Computed values

vdW-DF-cx gives ScHfIrCu (F-43m) a density of states within about 0.2 eV of the Fermi level of 0.693 states/eV per atom and a mean Fermi velocity of 3.958 10⁵ m/s.
HSE predicts that the Zr4GeC2As(11-20) surface (P-6m2) (5.0-Å-thick slab) has a density of states within about 0.2 eV of the Fermi level of 0.243 states/eV per atom.
GGA-PBEsol predicts that a (110) surface slab of YInBi2 (film thickness ~9 Å) (remark: doubtful) has a density of states within about 0.2 eV of the Fermi level of 0.488 states/eV per atom.
HSE predicts that BaSiGe (P2_13) has a density of 4.983 g/cm³, a mean distance to the nearest neighbour of 2.791 Å, a lattice constant a of 6.821 Å, a mean distance from Si to its 3 nearest neighbours of 2.496 Å and a mean distance from Ge to its 3 nearest neighbours of 2.496 Å.
In experiments on Mn2V2O7 (alpha, triclinic, P-1), the ordered moment is 5.19 μB (single crystal, for Mn, 4 K, single-crystal neutron diffraction refinement). In experiments on Mn2V2O7 (beta, monoclinic thortveitite-like, C2/m), the band gap is 1.75 eV (powder, UV-vis diffuse reflectance). HSE12 gives Mn2V2O7 (P-1) a theoretical widest gap near the Fermi level of 2.134 eV, a theoretical gap between filled and empty levels of 2.134 eV and a largest spin moment on one atom of 4.535 μB.
GGA-PBEsol predicts that ordered Ga0.5Al0.5Bi (I-42d) has an energy of formation of 0.08 eV per atom.
WC predicts that the (10-11) surface of Mg2Rh3Ge2 (R-3m) (10.9 Å film) has a theoretical band gap of 0.00 eV.
vdW-DF-cx predicts that the Tl_Cd defect in CdIn2O4 (I4_1/amd) (1 in every 4 substituted) (remark: doubtful) has a net spin moment of the cell of 0.105 μB and a largest spin moment on one atom of 0.030 μB.
MACE-MPA-0 (machine-learned potential) predicts that LiLa2AuO2Se2 (P-4m2) has a volume of 19.4 Å³ per atom.
HSE06+D3 predicts that LaH2I (R-3m) has a theoretical smallest direct gap of 3.447 eV and a hole mass (harmonic mean over directions) of 1.022 m_e.
r²SCAN predicts that ordered Hf1.5Zr0.5CrMn3 (R3m) (remark: doubtful) has a density of states within about 0.4 eV of the Fermi level of 0.614 states/eV per atom, a spin polarisation near the Fermi level of 9.30 % and a largest spin moment on one atom of 2.097 μB.
r²SCAN predicts that the Mg4In3Ga2(110) surface (C2/m) (8.0-Å-thick slab) (remark: doubtful: the cells may differ in a second way, such as a distortion that only some of them made, so their differences needn't come from the stated change) has a density of states within about 0.2 eV of the Fermi level of 0.317 states/eV per atom.
HSE predicts that the Ag_Au defect (next to 5 Au and 6 Cu) in Au6Cu5 (Immm) (1 in every 18 substituted) (remark: doubtful: it relaxed to a cell whose proportions differ from the given one's by over 8%) has a substitution energy of 0.21 eV.
HSE gives ordered In0.25Al0.75P0.25As0.75 (R3m) a theoretical widest gap near the Fermi level of 2.102 eV and a theoretical gap between filled and empty levels of 2.102 eV.
PET-OMat-S (machine-learned potential) gives CuAg3Cd2Ge2S4Se4 (C2) a bulk modulus of 52 GPa.
optPBE-vdW predicts that a neutral F interstitial in BaAg2ZnF8 (P-1) (36-atom cell) has a density of states within about 0.4 eV of the Fermi level of 0.384 states/eV per atom.
rVV10 gives the Ta_Mo defect (site 3 of 3) in ordered W0.25Mo0.75SeTe (Pmm2) (1 in every 6 substituted) (remark: doubtful: the moment doesn't fit the electron count, so bands are partly filled on this k-mesh) a net spin moment of the cell of 0.802 μB and a largest spin moment on one atom of 0.200 μB.
GGA-PBEsol gives the neutral V_Cl defect in Cs2BrClF2 (I4mm) (simulation box of 30 atoms) a net spin moment of the cell of 1 μB and a largest spin moment on one atom of 0.485 μB.
r²SCAN predicts that the Ti2Ta2Zn(010) surface (Fmmm) (8.7-Å-thick slab) has a mean distance to the nearest neighbour of 2.727 Å, a distance between the film's outermost nuclei of 6.471 Å and a shortest distance between two atoms of 2.612 Å.
GGA-PBEsol gives the NiCu3(100) surface (I4/mmm) (8.9-Å-thick slab) a surface energy of 2.10 J/m².
MEAM (force field) predicts that Pt7Cu4 (P-1) has a bulk modulus of 215 GPa.
HSE predicts that the Re_Al defect (4-fold site) in θ-Al2O3 (doped with 12.5% rhenium) has a lattice constant a of 11.23 Å, a lattice constant b of 2.895 Å, a lattice constant c of 6.033 Å, a mean distance from the doped site to its 4 nearest neighbours of 2.016 Å and a change in volume per atom of 0.917 %.
GGA-PBEsol gives the neutral V_Pd defect in PdAl5 (I4/mcm) (Al-rich environment, 48 atoms per supercell) a defect formation energy of 1.30 eV.
GLLB-SC predicts that Ge5Si7 (Pm) has a theoretical widest gap near the Fermi level of 0.690 eV and a theoretical gap between filled and empty levels of 0.690 eV.
HSE gives the neutral V_N defect in Mg2La2Sb2N (I4/mmm) (simulation box of 35 atoms) a density of states within about 0.4 eV of the Fermi level of 0.300 states/eV per atom.
MACE-MPA-0 (machine-learned potential) gives Co4NiAl5 (P4/mmm) a bulk modulus of 185 GPa.
PBEsol+DMFT gives the MnN(110) surface (I4/m) (10.5-Å-thick slab) a theoretical band gap of 0.00 eV.
r2SCAN+D3(BJ) gives a sheet of TlCl2Br (Cm) (2 layers) a theoretical band gap of 2.17 eV.
r²SCAN predicts that the neutral V_Al defect in Zr5AlSn2 (C2/c) (32-atom supercell, elemental reference states) has a defect formation energy of 3.79 eV.
GGA-PBEsol predicts that a neutral Co-on-P antisite (next to 9 Co) in Nb2Co12P7 (P-6) (42-atom cell) has a density of states within about 0.4 eV of the Fermi level of 0.859 states/eV per atom, a spin polarisation near the Fermi level of -19.05 %, a net spin moment of the cell of 13.86 μB and a largest spin moment on one atom of 1.891 μB.
r2SCAN+rVV10 gives a 2D form of ordered W0.75Mo0.25STe (Cm) (2L) a theoretical band gap of 1.35 eV.
HSE gives the neutral V_Al defect in YCuAl (P-62m) (27-atom supercell, elemental reference states) (remark: doubtful: it includes the strain energy of another functional's geometry) a defect formation energy of 2.18 eV.